Cs2PbNb6Cl18 (R-3): theory against experiment

### Volume
| source | value | notes |
|---|---|---|
| r2SCAN+rVV10 | 24.99 Å³/atom | calculated |
| expt. | 25.16 Å³/atom | 293 K, diffraction |